Simulation summary

1. tetragonal tungsten bronze K₂LaNb₅O₁₅ in No. 127, ε_biax = -3.6% in the (001) plane, all other strains zero: PBEsol (remark: without LO-TO splitting) highest zone-center phonon frequency 983 cm⁻¹
2. PbHgSe₂ in No. 164: PET-OMAD-S (machine-learned potential) (remark: without LO-TO splitting) highest zone-center phonon frequency 139 cm⁻¹
3. Cs₃K₂AgSb₂ in No. 166, (101̄0)-plane biaxial strain: -1.2%: sX-LDA calculated band gap 1.11 eV
4. Ca₈Te₃SeH₈ in No. 12: N12 (remark: doubtful) mean electron effective mass 0.44 electron masses
5. tin disulfide (SnS₂), two-dimensional crystal, +1% in-plane biaxial strain: PBEsol ionization potential 6.83 eV
6. C6H8B2O4 in P-1: rVV10 volume 8.9 Å³ per atom [measured: volume 9.30 Å³/atom (293 K, diffraction)]
7. KAlSeTe in P2221: r2SCAN mean electron effective mass 0.28 electron masses
8. Sn₃GeTe₄ in No. 13: mBJ onset of strong absorption (10 per μm) 0.861 eV, reflectance at 589 nm 70.19 %, refractive index at 589 nm 3.513, extinction coefficient at 589 nm 5.174, refractive index at 193 nm 1.388, extinction coefficient at 193 nm 1.779